Simulation summary

DFT (PBEsol) gives a Pt substitutional on Pd ($\mathrm{Pt_{Pd}}$) in Co$_5$Pd in P$\bar{3}$m1 (12.5% Pt) a lattice parameter a of 2.533 Å, a c-axis length of 24.29 Å, an avg. dopant–NN distance (12 neighbors) of 2.633 Å and a volume change per atom of 0.273 %. HSE06 hybrid DFT gives the (100) surface of InGaAl2O6 in C2/c (8.0 Å film) a nearest-neighbor distance averaged over all atoms of 1.810 Å, a film thickness t from the outermost nuclear positions of 7.090 Å and a shortest interatomic contact of 1.702 Å. HSEsol gives Au$_3$Zn in P$\bar{6}$m2 a theoretical VBM–CBM gap of 0.00 eV. HSE06 hybrid DFT gives Cr substituting for In in hexagonal InGaO3 in P63/mmc (1 in 6) (remark: doubtful: it includes the strain energy of another functional's geometry) a ΔE$_{sub}$ of -1.49 eV. DFT-LDA gives a sheet of RuSe$_2$ (ruthenium diselenide) in C2/m (1 layer) a theoretical VBM–CBM gap of 0.75 eV. Experiment gives bulk RuSe2 (Pa-3) a band gap of 0.76 eV (single crystal, optical absorption). HSE06 hybrid DFT gives the (100) surface plane of Hf$_2$Mo$_3$Ge$_4$ in P2$_1$/c (12.8 Å film) a theoretical VBM–CBM gap of 0.00 eV. HSE06 hybrid DFT gives the (001) surface plane of VAlF$_5$ in Immm (7.6 Å film) an ionization potential of 8.04 eV. HSE06 hybrid DFT gives a neutral Ca-site vacancy ($\mathrm{V_{Ca}}$) in Ca$_3$Mg$_4$ in P6$_3$/m (28-atom cell, Mg-rich) (remark: doubtful: it includes the strain energy of another functional's geometry) a formation energy of 0.74 eV. DFT (PBEsol) gives a Cu substitutional on Pd ($\mathrm{Cu_{Pd}}$) in CoPdNi$_2$ in P$\bar{6}$m2 (1 in 9) (remark: doubtful) a net spin magnetic moment per cell of 29.73 μB. HSEsol predicts that the (100) surface plane of Ni$_6$GeTe$_2$ in I4mm (5.5 Å film) has a WF of 4.75 eV. DFT (PBEsol) predicts that Ti$_2$TaBi in P4/mmm has a compression modulus of 133 GPa. DFT (PBEsol) gives a neutral La-on-In antisite (11-fold site) in LaRuIn5 in P4/mmm (28-atom cell, from the pure elements) a formation energy of 0.03 eV.